DFT results

Task: estimate the PBE result for tetragonal CdSnO2 (P4/mmm, #123).
Answer: DOS near E_F (about ±0.2 eV) 0.126 states/eV per atom

Q: What does r2SCAN give for monoclinic barium bismuthate (C2/m, #12)?
A: The mean atomic volume is 16.6 Å^3/atom.
In the lab, it shows a volume of 16.42 Å³/atom (diffraction).

Task: estimate the SevenNet-l3i5 (machine-learned potential) result for rhombohedral LiDy4MnCd2 (R-3m, #166).
Answer: G_Hill 11.89 GPa, VRH Young's modulus 32.83 GPa, C11 76.61 GPa, C12 43.85 GPa, C13 37.46 GPa and C33 44.69 GPa

Task: estimate the r2SCAN result for rhombohedral CdPbSSe (R3m, #160) (+2% (10-10) biaxial strain, out-of-plane dimension fixed).
Answer: theoretical band-gap energy 0.88 eV

Q: What does PBE give for Tl2Ba2CuO6 (Cmce)?
A: The DOS near E_F (about ±0.4 eV) is 0.133 states/eV per atom.

Q: What does PET-OMAD-S (machine-learned potential) give for tetragonal HgMgS2 (P4/mmm, #123) (remark: without LO-TO splitting)?
A: The top zone-centre optical mode is 278 cm-1.

Q: What does Tersoff (force field) give for SiGe3 (P3m1) (+2% biaxial strain in the (0001) plane)?
A: The mean atomic volume is 22.6 Å^3/atom.

Task: estimate the LDA result for cubic perovskite strontium hafnate.
Answer: formation enthalpy -3.68 eV/atom
Experimentally, SrHfO3 (Pnma) has a formation enthalpy of -1784 kJ/mol (298 K, Kubaschewski's thermochemical tables).